Computed values

orthorhombic lanthanum dititanate (space group Cmc21); PBEsol; theoretical smallest valence-to-conduction band gap at the same k-point 2.945 eV [lab value: La2Ti2O7 (P21): optical gap = 4.05 eV (from a Tauc plot, at an unstated temperature, by diffuse reflectance, on a powder)]
tungsten disulphide, two-dimensional (2D) nanosheet, in-plane εxx = εyy = +1%; PBE; theoretical smallest valence-to-conduction band gap at the same k-point 1.686 eV
AlIn3P4 (space group P-43m), +2% uniaxial strain along [110]; HSE06@PBE; theoretical smallest valence-to-conduction band gap at the same k-point 1.858 eV [lab value: AlIn3P4 (alloy, P63mc): band gap = 2.05 eV (nanostructure, 300 K, cathodoluminescence)]
W3MoS8 (space group P-6m2); r²SCAN; theoretical smallest valence-to-conduction band gap at the same k-point 1.663 eV [lab value: Mo0.25W0.75S2 (alloy, P63/mmc): optical gap = 1.9 eV (1 layer, reflectance contrast at room temperature)]
gallium(III) nitride (space group P-6m2); PBE0@PBE; theoretical smallest valence-to-conduction band gap at the same k-point 3.537 eV [lab value: GaN (P63mc): band gap = 3.39 eV (bulk)]
Cs3BrI2 (space group C2/m), at 1.5 gigapascals; PBE0@PBE; theoretical smallest valence-to-conduction band gap at the same k-point 5.777 eV
PbSnI6 (space group R3); PBE+D3(BJ); theoretical smallest valence-to-conduction band gap at the same k-point 0.682 eV
Hg3Zn5S8 (space group P3m1), +3% biaxial strain in the (0001) plane, other dimensions held; HSE06@PBE; theoretical smallest valence-to-conduction band gap at the same k-point 1.353 eV
GeSi3O8 (space group C2), (001)-plane biaxial strain: +0.8%; HSE06@PBE; theoretical smallest valence-to-conduction band gap at the same k-point 6.714 eV
Sr2CaMoO6 (space group Fm-3m), at 4 gigapascals; HSE06; theoretical smallest valence-to-conduction band gap at the same k-point 3.548 eV [lab value: Sr2CaMoO6 (P21/c) at ambient pressure: band gap = 2.7 eV (powder, diffuse reflectance)]
cubic trilithium bismuthide (space group Fm-3m); GW (G0W0@PBE); theoretical smallest valence-to-conduction band gap at the same k-point 1.883 eV
Hf3ZrS6Se2 (space group Cm), +2.4% biaxial strain in the (100) plane, other dimensions held; vdW-DF-C09; theoretical smallest valence-to-conduction band gap at the same k-point 0.754 eV
Ba2ZrTiO6 (space group P4/mmm); rev-vdW-DF2; theoretical smallest valence-to-conduction band gap at the same k-point 1.981 eV
InGa2YN4 (space group P3m1); HSEsol; theoretical smallest valence-to-conduction band gap at the same k-point 1.772 eV
TiSi2O6 (space group C222), +1.2% biaxial strain in the (100) plane; LDA; theoretical smallest valence-to-conduction band gap at the same k-point 4.170 eV
hafnium zirconate (space group Pc), +1% equibiaxial strain in (001), other strain components zero; HSE06@PBE; theoretical smallest valence-to-conduction band gap at the same k-point 6.193 eV
AlB3As4 (space group P-6m2); HSE06; theoretical smallest valence-to-conduction band gap at the same k-point 0.942 eV
Ga5P4As (space group R3m), uniaxial [1-100] strain of +1.6%, laterally clamped; PBEsol; theoretical smallest valence-to-conduction band gap at the same k-point 1.126 eV [lab value: GaP0.8As0.2 (alloy, F-43m): smallest direct gap = 2.44 eV (polycrystal, 1e+17 carriers per cm³, 300 K, electroreflectance)]
beta-cuprous chloride; r²SCAN; theoretical smallest valence-to-conduction band gap at the same k-point 0.997 eV [lab value: CuCl (F-43m): band gap = 3.4 eV (direct)]
TlGa2AlP4 (space group Cm), at 1.5 gigapascals; PBEsol; theoretical smallest valence-to-conduction band gap at the same k-point 1.039 eV
CdMgSSe (space group P3m1); SCAN; theoretical smallest valence-to-conduction band gap at the same k-point 1.802 eV
PbGeO2 (space group Cmc21); HSE06@PBE; theoretical smallest valence-to-conduction band gap at the same k-point 2.562 eV
MgZnO2 (space group P4/mmm), uniaxial [110] strain of +3%, laterally clamped; HSE06@PBE; theoretical smallest valence-to-conduction band gap at the same k-point 4.217 eV [lab value: MgZnO2 (alloy, P63mc): band gap = 4.5 eV (film)]
InAlO3 (space group R3m); GW (G0W0@PBE); theoretical smallest valence-to-conduction band gap at the same k-point 3.871 eV